At the PBE level, B2NP [R3m] (biaxial ε∥ = +3%, (0001) plane) shows an energy relative to the unstrained structure of 23.38 meV atom⁻¹ and an average in-plane stress (tensile positive) of 13.45 GPa. According to PBE, PbAgLaSb [P4/nmm] (biaxial ε∥ = +4.5%, (110) plane) has an εzz (z normal to the (110) plane) of -3.194 %. At the PBEsol level, ordered Ba0.5Sr0.5ZrO3 [P4/mmm] (ε_[100] = +1.6%, uniaxial) (remark: doubtful) shows a hole conductivity effective mass (directional harmonic mean) of 1.247 m0. At the WC level, NiCo5Fe4 [P4/mmm] (ε_[100] = +3%, uniaxial) shows a magnetization M of 2.04 Bohr magnetons per atom. At the GW (G₀W₀@PBE) level, CuCl [Fm-3m] shows a calculated direct gap Eg,dir of 2.656 eV. Experiment gives CuCl (F-43m) an optical gap of 3.2 eV (Z3 exciton absorption). At the MACE-MPA-0 (machine-learned potential) level, ordered Sn0.2Ge0.4Si0.4 [Cm] (biaxial ε∥ = -1%, (100) plane) shows a cell volume per atom of 23.8 Å³/atom. At the PET-OMAD-S (machine-learned potential) level, Pb2MgTeO6 [Fm-3m] (biaxial ε∥ = +1.5%, (001) plane) shows a cell volume per atom of 13.2 Å³/atom. Experiment gives unstrained Pb2MgTeO6 (Fm-3m) a volume of 12.72 Å³/atom (diffraction). At the PBEsol level, tetragonal TiPbO3 [P4mm] shows an energy relative to the Pm-3m phase of -14.00 meV atom⁻¹. According to PBE, a sheet of Nb2SnMoS8 (+3.2% uniaxial strain along a shortest lattice vector, other dimensions held) has an E_vac − EF of 5.98 eV. At the r²SCAN level, ordered AlAs0.5Sb0.5 [P-4m2] (remark: without LO-TO splitting) shows a highest optical phonon frequency at Γ of 366 cm⁻¹. At the PBEsol level, H4MnO2Cl2 [C2/m] (remark: not the ground state) shows a mean distance d_avg of the 2 nearest atoms from the Mn site of 2.090 Å. According to PBE, CoWSi [Pnma] has an average DOS within approximately ±0.4 eV of the Fermi level of 0.705 states/eV per atom. According to PET-OMat-S (machine-learned potential), NbTa5C3N3 [Imm2] has a ΔHf of -0.73 eV/atom. According to PW91, W3VSi8 [Immm] (remark: doubtful: the average over energy may be far from the value at the Fermi level itself, and can even change the other way) has an average DOS within approximately ±0.4 eV of the Fermi level of 0.246 states/eV per atom. According to PBE, ordered NiGe0.25Si0.75 [Pm] (+1.6% biaxial strain in (001), no Poisson relaxation) has an average DOS within approximately ±0.2 eV of the Fermi level of 0.300 states/eV per atom, an energy relative to the unstrained structure of 7.149 meV atom⁻¹ and an average in-plane stress (tensile positive) of 5.506 GPa. According to PET-OMAD-S (machine-learned potential), rock-salt PbSe [Fm-3m] has a cell volume per atom of 28.4 Å³/atom. Experimentally, it has a volume of 28.67 Å³/atom (298 K, diffraction).